Computed values

Crystal, Space group, Case, lab value, Method, Remark, Result
Bi3SbPO4Cl, Cm, -1.2% biaxial strain in the (001) plane, -, CHGNet 0.3.0 (machine-learned potential), -, V/N 19.8 A^3/atom
rock-salt ScN, Fm-3m, -, volume 10.94 Å³/atom (diffraction), rSCAN, -, V/N 11.4 A^3/atom
wurtzite ZnTe, P6₃mc, -, volume 27.59 Å³/atom (diffraction), SevenNet-l3i5 (machine-learned potential), -, V/N 29.7 A^3/atom
cubic Fe1 La1 O3, Pm-3m, under 3 GPa pressure, -, MACE-MPA-0 (machine-learned potential), -, relative enthalpy ΔH vs. the R-3c polymorph 86.61 meV/atom
rhombohedral As1 Cd2 I1, R3m, -, -, PBE0, -, calculated lowest direct bandgap 1.077 eV
rutile SnO₂, P4₂/mnm, "+2% biaxial strain parallel to (001), zero out-of-plane strain", -, PBE, -, ΔE vs. the undeformed cell 9.478 meV/atom; avg. in-plane stress (+ = tension) 6.089 GPa
cubic O6 Sn1 Sr2 Zr1, Fm-3m, -, -, PBEsol, -, compression modulus 162 GPa
monoclinic In3 N7 Sc4, C2/m, -, -, r²SCAN+D3(BJ), doubtful, hole conductivity effective mass (directional harmonic mean) 0.691 mₑ
InS, -, sheet, -, WC, -, CBM depth below vacuum 4.49 eV
monoclinic Ge1 Si1 Sn2, P2₁/m, -, -, LDA, -, lowest zone-center optical phonon frequency (negative if imaginary) 47.52 cm-1
B2 ZrRu, Pm-3m, under 8 GPa pressure, -, PBEsol, doubtful, average electron speed at the Fermi level 6.731 10⁵ m/s
PdNi, P4/nmm, -, -, PBEsol, -, electronic DOS in a window of about ±0.2 eV centered on the Fermi energy 1.476 states/eV per atom; average electron speed at the Fermi level 2.532 10⁵ m/s; spin polarisation of the electronic states near the Fermi level -68.34 %; highest spin moment of any atom 0.837 μ_B
rhombohedral K1 O3 Pt2 Rb1, R-3m, -, -, PBEsol, -, V/N 30.5 A^3/atom
Pb3MgO4, P4/mmm, -, -, r²SCAN, -, V/N 17.7 A^3/atom
hcp Li, P63/mmc, "+3.6% biaxial strain in the (11-20) plane, other dimensions held", -, SevenNet-l3i5 (machine-learned potential), without LO-TO splitting, highest optical phonon frequency at Γ 228 cm-1
orthorhombic Lu1 Ta1 Y1 Zr1, Pmm2, under 2 GPa pressure, -, PBEsol, -, electronic DOS in a window of about ±0.2 eV centered on the Fermi energy 0.941 states/eV per atom; average electron speed at the Fermi level 2.641 10⁵ m/s
cubic PbTiO₃, Pm-3m, under 6 GPa pressure, "PbTiO3 (P4mm) at ambient pressure: volume 12.68 Å³/atom (298 K, diffraction)", MS2, -, V/N 11.8 A^3/atom
CdMgSSe, P3m1, -0.75% biaxial strain in the (0001) plane, -, PBEsol, -, V/N 25.1 A^3/atom
cubic BaTiO3, Pm-3m, -, BaTiO3 (P4mm): formation enthalpy -1647 kJ/mol (298 K), MS2, doubtful: it includes the strain energy of another functional's geometry, formation enthalpy -3.20 eV per atom
trigonal C1 Nb1 Ta1, P3m1, -, -, rSCAN, "doubtful: the k-mesh, or the interpolation on it, may be too coarse", electronic DOS in a window of about ±0.2 eV centered on the Fermi energy 0.233 states/eV per atom
hexagonal NdPO₄, -, -, NdPO4 (P21/c): volume 12.14 Å³/atom (diffraction), PET-OMat-S (machine-learned potential), -, V/N 15.8 A^3/atom
rhombohedral Al4C3, R-3m, +0.8% biaxial strain in the (0001) plane, unstrained Al4C3 (R-3m): band gap 3.0 eV (approximate value), PBE+D3, -, calculated electronic band gap 1.42 eV
monoclinic In4 Sn1, C2/m, "+1.5% biaxial strain parallel to (001), zero out-of-plane strain", -, PBE, doubtful, ΔE vs. the undeformed cell 2.187 meV/atom
B2NP, P-6m2, at 3 GPa, -, vdW-DF, -, CBM effective mass 0.15 mₑ